Computed values

intermetallic TiNbAl2 (P4/mmm, tetragonal) / r²SCAN / volume 16 Å3/atom
intermetallic CeRuSn (C2/m, monoclinic) / r²SCAN / volume 23 Å3/atom
stibioclaudetite (SbAsO3) (P2_1/c, monoclinic) / r2SCAN+D4 / volume 16 Å3/atom; vs experiment: volume 16.22 Å³/atom (diffraction)
RbLiZnS2 (rubidium lithium zinc sulfide) (I-4m2, tetragonal) / r²SCAN / volume 22 Å3/atom
Ti2CdC MAX phase / GGA-PBEsol / volume 15 Å3/atom
Li3Br3(ClO2)2 (P2, monoclinic) / r2SCAN+rVV10 / volume 21 Å3/atom
CaAcSnH (calcium actinium tin hydride) (P4/nmm, tetragonal) / r2SCAN+rVV10 / volume 26 Å3/atom
SbI3 (P6_3/mmc, hexagonal) / r2SCAN+D4 / volume 49 Å3/atom; vs experiment: SbI3 (R-3): volume 42.20 Å³/atom (diffraction)